Computed values

Compound, Symmetry, Case, experiment, Method, Remark, Result
AlGaN2, P3m1, -, -, DFT-r2SCAN, -, calculated largest gap near E_F 3.240 eV; calculated HOMO-LUMO gap 3.240 eV
ε-SnAg3, Pmmn, -, "a = 4.78, b = 5.968, c = 5.184 Å (diffraction, on the paper's own axes), density = 9.93 g/cm³ (Cu3Ti type (oP8))", DFT-PBE, -, a 4.898 angstrom; cell length b 6.059 angstrom; cell length c 5.234 angstrom; mass density 9.457 g/cm^3; average nearest-neighbor distance 2.981 angstrom; shortest interatomic distance 2.973 angstrom
Si2GeSn, P3m1, "substitutional Bi impurity at the Sn site (next to 3 Ge and 1 Si), x_Bi = 12.5%", -, DFT (LDA), -, DOS within ~0.4 eV of E_F 0.142 states/eV per atom
CuAgO, Cmme, -, -, DFT (LDA), doubtful: it relaxed to a cell whose proportions differ from the given one's by over 8%, alloy formation enthalpy from the Pn-3m parent compounds Cu2O and Ag2O -32.22 meV atom⁻¹
(001) Co5Fe surface, P2/m, thickness t = 18.1 Å, -, DFT-PBEsol, -, average nearest-neighbor distance 2.432 angstrom; slab thickness d between the centres of the outermost atoms 16.06 angstrom; shortest interatomic distance 2.408 angstrom
Mo6C5, C2/m, -, -, DFT-PBEsol, -, volume per atom 11 A^3/atom
TaSi2, -, "(001) slab, approx. thickness 8 Å, Al instead of the outermost Si", -, rVV10, -, calculated band gap E_g 0.0 eV
CuSnO2, P4mm, "free-standing 2D crystal, 3 ML", -, PBE+D3(BJ), -, average nearest-neighbor distance 2.028 angstrom; vertical distance between the top and bottom atoms 9.985 angstrom; average layer spacing d_avg 4.226 angstrom